Computed values

When In<sub>2</sub>AlGaS<sub>6</sub> (indium aluminum gallium sulfide) [No. 146] is calculated with MACE-MPA-0 (machine-learned potential), the elastic constant C44 is 11.59 GPa, the Poisson's ratio (Hill average) is 0.389, the longitudinal speed of sound in a polycrystal is 4.720 km/s, the transverse speed of sound in a polycrystal is 2.009 km/s and the elastic Debye temperature is 247.7 K.
When Nb3VC3Si [P3m1] is calculated with PET-OMAD-S (machine-learned potential), the elastic constant C44 is 176.5 GPa, the Poisson's ratio (Hill average) is 0.265, the longitudinal speed of sound in a polycrystal is 7.535 km/s, the transverse speed of sound in a polycrystal is 4.258 km/s and the elastic Debye temperature is 620.4 K.
When Ga2AlP2As [P3m1] (on the lattice of In2AlP2As) is calculated with MACE-MPA-0 (machine-learned potential), the elastic constant C44 is 27.55 GPa.
We ran MACE-MPA-0 (machine-learned potential) on MgZn<sub>5</sub>O<sub>6</sub> (magnesium zinc oxide) [No. 146] and found that its elastic constant C44 is 36.47 GPa, its Poisson's ratio (Hill average) is 0.357, its longitudinal speed of sound in a polycrystal is 6.048 km/s, its transverse speed of sound in a polycrystal is 2.853 km/s and its elastic Debye temperature is 413.4 K.
When Ni<sub>9</sub>Al<sub>2</sub>Ge (nickel aluminum germanide) [No. 123] is calculated with SevenNet-l3i5 (machine-learned potential), the elastic constant C44 is 104.4 GPa, the Poisson's ratio (Hill average) is 0.331, the longitudinal speed of sound in a polycrystal is 6.052 km/s, the transverse speed of sound in a polycrystal is 3.045 km/s and the elastic Debye temperature is 453.3 K.
When Ga2AsSb [P3m1] is calculated with DFT (PBEsol), the elastic constant C44 is 30.64 GPa, the Poisson's ratio (Hill average) is 0.251, the Vickers hardness (empirical estimate) is 5.265 GPa, the longitudinal speed of sound in a polycrystal is 4.386 km/s, the transverse speed of sound in a polycrystal is 2.529 km/s and the elastic Debye temperature is 283.7 K.
Measurements on HfO2 (P21/c) find a Debye temperature of 484 K (polycrystal, from elastic constants, from sonic-resonance elastic moduli). Measurements on HfO2 (phase not stated) find a Poisson's ratio of 0.25 (bulk value). When anatase HfO2 [I41/amd] is calculated with PET-OMAD-S (machine-learned potential), the elastic constant C44 is 5.02 GPa, the Poisson's ratio (Hill average) is 0.429, the longitudinal speed of sound in a polycrystal is 5.189 km/s, the transverse speed of sound in a polycrystal is 1.833 km/s and the elastic Debye temperature is 258.6 K.
Experimentally, SiC (3C, F-43m) has a Debye temperature of 1200 K (quoted as acoustic-phonon Debye temperature, approximate). Experimentally, SiC (6H, P63mc) has a Knoop hardness of 2480 kgf/mm². Experimentally, SiC (phase not stated) has a Poisson's ratio of 0.14 (ceramic grade SiC-2), a longitudinal speed of sound of 12.18 km/s (ceramic, SiC-B grade, density 3.23 g/cm3) and a transverse speed of sound of 7640 m/s (ceramic, density 3.1 g/cm3, acoustic microscopy pulse echo). When 2H-SiC [No. 186] (initially wurtzite) is calculated with MEAM (force field), the elastic constant C44 is 104.0 GPa, the Poisson's ratio (Hill average) is 0.238, the Vickers hardness (empirical estimate) is 21.96 GPa, the longitudinal speed of sound in a polycrystal is 11.47 km/s, the transverse speed of sound in a polycrystal is 6.724 km/s and the elastic Debye temperature is 1019 K.
When Cd<sub>6</sub>S<sub>3</sub>SeTe<sub>2</sub> [No. 156] is calculated with PET-OMat-S (machine-learned potential), the elastic constant C44 is 13.19 GPa.
When Bi<sub>2</sub>S<sub>3</sub> (bismuth sulfide) [No. 166] is calculated with PET-OMat-S+D3(BJ) (machine-learned potential), the elastic constant C44 is 17.04 GPa and the Poisson's ratio (Hill average) is 0.276.
When NaBiZr<sub>2</sub>O<sub>6</sub> (sodium bismuth zirconium oxide) [No. 123] is calculated with SevenNet-0+D3(BJ) (machine-learned potential), the elastic constant C44 is 34.51 GPa, the Poisson's ratio (Hill average) is 0.344, the longitudinal speed of sound in a polycrystal is 6.334 km/s, the transverse speed of sound in a polycrystal is 3.092 km/s and the elastic Debye temperature is 427.9 K.
When MgTi11Si8 [P4/m] is calculated with PET-MAD-S 1.6 (machine-learned potential), the elastic constant C44 is 114.7 GPa.